Ga2AlPAs2 [#156] / r2SCAN+D3(BJ)-ATM / ΔEf -0.5 eV atom⁻¹
CaAu2O4 [I41/a] / PW91 / ΔEf -1.2 eV atom⁻¹
RuAsN [#31] / GGA-PBEsol / ΔEf 0.0 eV atom⁻¹
Ti3MoN4 [#65] / GGA-PBE (remark: doubtful: it includes the strain energy of another functional's geometry) / ΔEf -1.6 eV atom⁻¹
TaCu2Al [P4mm] / GGA-PBEsol / ΔEf -0.1 eV atom⁻¹
Bh CoPt [#187] / GGA-PBE (remark: doubtful: it includes the strain energy of another functional's geometry) / ΔEf 0.0 eV atom⁻¹; vs lab value: CoPt (P4/mmm): formation enthalpy -26.8 kJ/mol (ordered)
V2SeS [P-6m2] / GGA-PBE / ΔEf -0.7 eV atom⁻¹
hexagonal Nb5Si3 / PET-MAD-S 1.6 (machine-learned potential) / ΔEf -0.6 eV atom⁻¹; vs lab value: Nb5Si3 (I4/mcm): formation enthalpy -451.87 kJ/mol (298 K)
LaFeO3 [#160] / r²SCAN / ΔEf -2.8 eV atom⁻¹; vs lab value: LaFeO3 (Pnma): formation enthalpy -1351 kJ/mol, or -2.801 eV/atom (compiled experimental thermochemistry)
B6P [#166] / GGA-PBEsol / ΔEf -0.3 eV atom⁻¹; vs lab value: formation enthalpy -129.7 kJ/mol (298 K, from white phosphorus; uncertainty up to 25 kcal/mol; assumed Debye temperature used, vapour equilibrium)
Ga2BC2 [#139] / optB88-vdW (remark: doubtful: it includes the strain energy of another functional's geometry) / ΔEf 0.6 eV atom⁻¹
beta-InSe [#194] / SevenNet-0+D3(BJ) (machine-learned potential) / ΔEf -0.5 eV atom⁻¹; vs lab value: InSe (phase not stated): formation enthalpy -28 kcal/mol (298 K)
ScHfFe4 [#216] / PET-OMat-S (machine-learned potential) / ΔEf -0.3 eV atom⁻¹
Sn3SiO8 [#47] / GGA-PBE / ΔEf -1.7 eV atom⁻¹
BiSbSe3 [Cm] / r2SCAN+D3(BJ) (remark: doubtful: it includes the strain energy of another functional's geometry) / ΔEf -0.3 eV atom⁻¹
CsFeInF6 [Imma] / PBE+U / ΔEf -2.9 eV atom⁻¹
Sn5S2SeTe2 [#107] / optB88-vdW / ΔEf -0.4 eV atom⁻¹
LiCuH2 [#123] / r2SCAN+D3(BJ) (remark: doubtful: it includes the strain energy of another functional's geometry) / ΔEf -0.1 eV atom⁻¹
SnHgS2 [#123] / MACE-MPA-0 (machine-learned potential) / ΔEf -0.2 eV atom⁻¹
CaHfO2F2 [#160] / WC / ΔEf -3.8 eV atom⁻¹
PbZn2S2Se [#156] / GGA-PBE / ΔEf -0.6 eV atom⁻¹
MgPdZn2 [Fm-3m] / PET-OMat-S (machine-learned potential) / ΔEf -0.4 eV atom⁻¹
PdNi5Al6 [C2/m] / MACE-MPA-0 (machine-learned potential) / ΔEf -0.7 eV atom⁻¹
InGaPBi [#8] / GGA-PBEsol / ΔEf 0.0 eV atom⁻¹
In5GaSb6 [P3m1] / LDA / ΔEf -0.1 eV atom⁻¹
Heusler LiRhGa2 / PET-OMAD-S (machine-learned potential) / ΔEf -0.6 eV atom⁻¹
Fe3NiB4 [#44] / GGA-PBEsol / ΔEf -0.4 eV atom⁻¹
zinc-blende GaP [F-43m] / LAK / ΔEf -0.6 eV atom⁻¹; vs lab value: formation enthalpy -100.4 kJ/mol, or -0.5203 eV/atom (zincblende, 298.15 K)
SnSi3 [P3m1] / WC / ΔEf 0.1 eV atom⁻¹
Er3Cr4Pd8 [#225] / GGA-PBE / ΔEf -0.4 eV atom⁻¹
LaTiNSe2 [#24] / GGA-PBEsol / ΔEf -1.5 eV atom⁻¹
VNbO4 [#65] / LDA (remark: doubtful: it includes the strain energy of another functional's geometry) / ΔEf -2.9 eV atom⁻¹